First-principles data

We ran HSE06 hybrid DFT on AlF6KMg in F-43m, cubic and found that its theoretical band-gap energy is 9.85 eV.

When AgCsO2 in Cmcm, orthorhombic is calculated with DD-r2SCANH with spin-orbit coupling, the theoretical band-gap energy is 3.87 eV.

We ran GW (G0W0@HSE06) on rhombohedral InSe (start: HSE06) and found that its theoretical band-gap energy is 1.42 eV. When InSe (R3m) is measured, the band gap is 1.26 eV (γ, single crystal, 300 K, direct).

We ran HSE06 hybrid DFT on KNaO4S in P-3m1, trigonal and found that its theoretical band-gap energy is 7.19 eV.

When Cd2Pt3S6Tl2 in R-3m, rhombohedral is calculated with HSE06 hybrid DFT, the theoretical band-gap energy is 1.16 eV.

We ran HSE06 hybrid DFT on WCl6 in R-3 and found that its theoretical band-gap energy is 2.59 eV.

We ran r2SCAN+rVV10 on Br6CsLiW in Pmmm, orthorhombic and found that its theoretical band-gap energy is 0.43 eV.

We ran r2SCAN meta-GGA on Gd3MgPtAu in P3m1 and found that its theoretical band-gap energy is 0.00 eV.

We ran evGW0 on Al2MgS4 in I-4, tetragonal and found that its theoretical band-gap energy is 5.37 eV. In the lab, Al2MgS4 (Pnma) shows a band gap of 4.14 eV (single crystal, 300 K, optical energy gap).

When ILaN2Th in Cmcm, orthorhombic is calculated with r2SCAN meta-GGA, the theoretical band-gap energy is 2.22 eV.

When AlBBaF2O3 in P6_3/m, hexagonal is calculated with r2SCAN meta-GGA, the theoretical band-gap energy is 7.21 eV. Experiment gives AlBBaF2O3 (P-62c) an optical gap of 7.52 eV (UV absorption edge).

We ran GGA-PBE on Gd6NiSb2 in P-62m, hexagonal and found that its theoretical band-gap energy is 0.00 eV.

When Cs2F6IrLi in Fm-3m, cubic is calculated with HSE06 hybrid DFT, the theoretical band-gap energy is 4.41 eV.

We ran DD-r2SCANH with spin-orbit coupling on KAsO3 in P212121 and found that its theoretical band-gap energy is 8.05 eV.

We ran DD-r2SCANH with spin-orbit coupling on AlBaF6Li in P-31c, trigonal and found that its theoretical band-gap energy is 13.04 eV.

We ran r2SCAN meta-GGA on BiF3 in Pm-3m, cubic and found that its theoretical band-gap energy is 3.55 eV.